First-principles data

formula & space group & system & functional & remark & result & measured \\
\hline
cubic LaCoO$_3$ & - & at 6 GPa & PW91 & - & magnetization M 0.3 μB/atom & LaCoO3 (phase not stated): saturation moment per atom 0.14 μB (film, 10 K, epitaxially strained on LSAT(111)) \\
1T-TaS$_2$ & - & at 2 GPa & LDA & - & DOS near E$_F$ (about ±0.2 eV) 0.431 states/eV per atom; average electron speed at the Fermi level 6.041 10⁵ m/s & - \\
Pb1 Si1 Sn1 & Cm, no. 8 & - & PET-MAD-S 1.6 (machine-learned potential) & - & formation energy 0.3 eV per atom & - \\
W3TiSi8 & Immm & - & PET-OMat-S (machine-learned potential) & - & volume per atom 14 Å³ per atom & - \\
HgCd2SeTe2 & I-4m2 & - & PBEsol+D3(BJ) & doubtful: the gap is so narrow that the bands may be crossed or inverted & calculated minimum vertical band gap 0.141 eV & - \\
N4 Nb2 Ta1 Ti1 & P3m1, no. 156 & +3% biaxial strain in the (0001) plane, other dimensions held & LDA & - & DOS near E$_F$ (about ±0.2 eV) 0.323 states/eV per atom & - \\
Al1 As6 In5 & Cm, no. 8 & +1% uniaxial strain along [010] & PBEsol & - & calculated band gap 0.0 eV & - \\
In2MgPb & P63/mmc & - & PBE & doubtful: the k-mesh, or the interpolation on it, may be too coarse & DOS near E$_F$ (about ±0.2 eV) 0.401 states/eV per atom & - \\
Bi1 Cu6 Ga1 & P$\bar{6}$m2, no. 187 & -1% biaxial strain in the (0001) plane & PBE & - & lattice strain Δd/d$_0$ of the (0001) planes 1.269 % & - \\
RuFeCd2O6 & Cmcm & - & r2SCAN & - & largest atomic spin magnetic moment 3.980 μ_B & - \\
SnZn2SeTe2 & P3m1 & - & rev-vdW-DF2 & - & formation energy -0.3 eV per atom & - \\
Cl2 Cs1 Cu1 & Cmcm, no. 63 & - & PBE & - & volume per atom 29 Å³ per atom & - \\
Te2 V1 Zr6 & P$\bar{6}$2m, no. 189 & - & PBE & - & formation energy -0.4 eV per atom & - \\
half-Heusler LiZnP & - & - & PBEsol & - & hole effective mass (harmonic mean over directions) 0.220 m_e & - \\
WMoN2 & Pmm2 & +1.5% uniaxial strain along [010], other dimensions held & SevenNet-l3i5 (machine-learned potential) & without LO-TO splitting & highest-frequency Γ mode without LO–TO splitting 508 cm-1 & - \\
LuGaGe & Imma & on the lattice of LuGaSn & revPBE+D3(BJ) & - & DOS near E$_F$ (about ±0.2 eV) 0.541 states/eV per atom & - \\
hexagonal FeTe & P63/mmc & +0.5% uniaxial strain along [0001] & r2SCAN & - & magnetization M 1.0 μB/atom & - \\
Cu1 I1 & - & atomically thin sheet, +1.5% uniaxial strain in its plane, at right angles to a shortest lattice vector & GFN1-xTB (tight binding) & - & E$_{strain}$ 0.826 meV atom⁻¹; uniaxial stress (tension positive) 0.353 N/m & - \\
Bi2STe2 & R3m & at 1.5 GPa & LDA & - & volume per atom 29 Å³ per atom & Bi2STe2 (R-3m) at ambient pressure: volume 32.29 Å³/atom (diffraction) \\
fcc Ir & Fm-3m & - & r2SCAN+rVV10 & - & elastic stiffness c44 283.8 GPa; VRH Poisson's ratio 0.241; aggregate compressional wave velocity V$_P$ 5.635 km s⁻¹; transverse acoustic velocity v$_T$ in polycrystalline form 3.291 km s⁻¹; elastic Debye temperature θ$_D$ 448.5 K & C44 256 GPa (single crystal, 300 K), Poisson's ratio 0.26 (fcc, 293 K), longitudinal speed of sound 5.32 km/s (polycrystal), transverse speed of sound 3050 m/s (fcc), Debye temperature 425 K (A1) \\
ordered Ga$_{0.25}$Al$_{0.75}$N & Cm, no. 8 & -1.5% biaxial strain in the (001) plane & PBEsol & - & calculated minimum vertical band gap 3.568 eV & Ga0.25Al0.75N (alloy, wurtzite, P63mc): band gap 5.25 eV (film, 300 K, deep-UV photoluminescence) \\
ordered Hf$_{0.25}$Zr$_{0.75}$Se$_2$ & P1, no. 1 & - & PBE & - & conduction-band effective mass 0.70 m_e & - \\
Si1 V1 & Fm$\bar{3}$m, no. 225 & - & r2SCAN & - & DOS near E$_F$ (about ±0.2 eV) 0.914 states/eV per atom; average electron speed at the Fermi level 3.967 10⁵ m/s; Hill-averaged shear modulus G$_H$ 26.53 GPa; aggregate Young's modulus Y (VRH) 75.03 GPa; elastic stiffness c11 315.9 GPa; elastic stiffness c12 60.69 GPa & - \\
In2 Ni4 Rb1 & I4/mcm, no. 140 & - & PBE & - & formation energy 0.1 eV per atom & - \\
Mo2 Se7 Te1 W2 & Pm, no. 6 & - & PET-OMAD-S (machine-learned potential) & doubtful: it includes the strain energy of another functional's geometry & formation energy -0.6 eV per atom & - \\
W3GeSi5 & Fmm2 & - & PBEsol & doubtful: the average over energy may be far from the value at the Fermi level itself, and can even change the other way & DOS near E$_F$ (about ±0.2 eV) 0.097 states/eV per atom & - \\
N2 O1 Si2 & Cmc2$_1$, no. 36 & +1% uniaxial strain along [001] & PBE & - & unit cell dimension a 8.953 Å; length of lattice vector b 5.543 Å; c-axis length 4.945 Å; ρ 2.712 g/cm3; mean nearest-neighbour (NN) spacing 1.679 Å; minimum first-shell distance around O 1.639 Å & N2 O1 Si2 (Cmc21): a = 8.871, b = 5.491, c = 4.85 Å (diffraction, on the paper's own axes); unstrained N2 O1 Si2 (sinoite, Cmc21): density 2.84 g/cm³ \\
Cu2 Ga1 In1 Se4 & Aem2, no. 39 & - & MACE-MPA-0 (machine-learned potential) & - & ΔE vs. I$\bar{4}$ order 31.65 meV atom⁻¹ & - \\
Co1 Si1 V1 & F$\bar{4}$3m, no. 216 & - & PET-OMat-S (machine-learned potential) & - & volume per atom 13 Å³ per atom & Co1 Si1 V1 (Pnma): volume 12.23 Å³/atom (293 K, diffraction) \\
Co3 Rh3 Ti1 W1 & P$\bar{4}$m2, no. 115 & - & SevenNet-0 (machine-learned potential) & - & elastic stiffness c44 77.46 GPa; VRH Poisson's ratio 0.392 & - \\
Co1 Cs2 F6 Tl1 & C2/m, no. 12 & - & PBE+U & - & formation energy -2.6 eV per atom & - \\
hexagonal HfB$_2$ & - & +0.8% uniaxial strain along [0001] & optB88-vdW & - & volume per atom 10 Å³ per atom & unstrained HfB2 (P6/mmm): volume 9.90 Å³/atom (diffraction) \\